DFT results

Cu2InAlSe4 in P-3m1 by PBE => bulk modulus 52 GPa
perovskite potassium zinc fluoride by PET-OMat-S (machine-learned potential) => volume 14.1 Å³ per atom [measured: volume 13.29 Å³/atom (diffraction)]
TiPSe3, freestanding sheet, on the lattice of TiPS3 by PBEsol (remark: doubtful) => net moment 0.14 μB per atom
CaPbZr2O6 in #25, at 2.5 GPa by HSE06@PBE => computed band gap 4.66 eV
LiH in Fm-3m by PBEsol0 => computed smallest direct gap 3.899 eV
hafnium ditelluride in #164 by PBE+D3(BJ) => resistivity times mean free path, ρλ (along c) 87.47 10⁻¹⁶ Ω m²
La2O3 in P-3m1, on the lattice of Y2O3 by HSE06@PBE => computed smallest direct gap 5.524 eV [measured: La2O3 (C-form, Ia-3): optical gap 5.6 eV (film, onset of strong absorption, UV absorption edge)]
CsGeClI2 in #47 by PBE => transverse speed of sound in a polycrystal 1.485 km/s, elastic Debye temperature 144.7 K
SrMg2N2 in P-3m1 by WC => computed smallest direct gap 1.663 eV
SnGeSi in #44 by PET-OMAD-S (machine-learned potential) => volume 25.3 Å³ per atom
GePbC2 in P3m1 by rev-vdW-DF2 => lowest optical phonon at the zone centre (negative if imaginary) 51.47 cm⁻¹
VSnSe4 in #164 by WC => net moment 0.19 μB per atom
Pb2OF5 in #12 by PBEsol => computed band gap 0.95 eV
NbAsI in #8, -4.5% uniaxial strain along [100] by PET-OMat-S (machine-learned potential) => volume 27.4 Å³ per atom
cubic YSn3, on the lattice of YIn3 by PBE => density of states within about 0.2 eV of the Fermi level 0.548 states/eV per atom, mean Fermi velocity 7.348 10⁵ m/s, shear modulus (Hill average) 20.96 GPa, Young's modulus (Hill average) 57.20 GPa, elastic constant C11 84.12 GPa, elastic constant C12 63.42 GPa
WCrO4 in #65 by PBE => largest spin moment on one atom 2.672 μB
InAl3P2As2 in #160, -0.75% biaxial strain in the (0001) plane by GFN1-xTB (tight binding) => volume 22.4 Å³ per atom
NbTiN2 in #187 by PET-OMat-S (machine-learned potential) => volume 10.5 Å³ per atom
PbGeSi4N8 in Pm by PBE => density 4.941 g/cm³, mean distance to the nearest neighbour 1.781 Å, lattice constant a 7.870 Å, lattice constant b 3.047 Å, lattice constant c 8.057 Å, β of the conventional cell 118.7 °
silver antimony selenide in #123, -0.75% uniaxial strain along [110] by PBE => density of states within about 0.2 eV of the Fermi level 0.290 states/eV per atom, mean Fermi velocity 4.152 10⁵ m/s
InGa3Sb4 in #25, +1.8% shear strain between [001] and [100] by PBE => mean distance to the nearest neighbour 2.706 Å, shortest distance from Ga to its first shell of neighbours 2.681 Å, longest distance from Ga to its first shell of neighbours 2.720 Å
CaNi3Mn4O12 in Im-3 by r2SCAN => net moment 0.30 μB per atom
YLuSi2O7 in #5, -1.6% uniaxial strain along [001] by r2SCAN => computed smallest direct gap 5.286 eV
ZrNbN2 in P-6m2, +1.2% uniaxial strain along [11-20] by SCAN => density of states within about 0.2 eV of the Fermi level 0.398 states/eV per atom, mean Fermi velocity 4.182 10⁵ m/s
lithium hydrosulfide in #26 by PBE+D3(BJ) => energy of formation -0.85 eV per atom [measured: LiHS (phase not stated): formation enthalpy -60.1 kcal/mol (298 K)]
SrMgBr4 in #123 by r2SCAN => energy of formation -1.96 eV per atom
LT-TiPtGe, +1% biaxial strain in the (111) plane, other dimensions held by PBE => energy relative to the unstrained cell 3.910 meV/atom, mean in-plane stress, positive in tension 3.393 GPa
HfNbV2O8 in P2/m by CHGNet 0.3.0 (machine-learned potential) => shear modulus (Hill average) 58.59 GPa, Young's modulus (Hill average) 158.9 GPa, Poisson's ratio (Hill average) 0.356, longitudinal speed of sound in a polycrystal 6.590 km/s, transverse speed of sound in a polycrystal 3.117 km/s, elastic Debye temperature 462.6 K
Pb2Si2CGe3 in #35 by PBE (remark: doubtful: it includes the strain energy of another functional's geometry) => energy of formation 0.47 eV per atom
Cs2HfI6 in Fm-3m by PBEsol => lowest optical phonon at the zone centre (negative if imaginary) 14.46 cm⁻¹, mean electronic relative permittivity 4.498, long-wavelength refractive index (mean over directions) 2.121, birefringence (extraordinary less ordinary index) 0.000
HgZn2Sn in F-43m, at 4 GPa by PET-OMat-S (machine-learned potential) => volume 20.1 Å³ per atom
Sb2Ga3P5 in #160 by PBEsol => energy of formation -0.06 eV per atom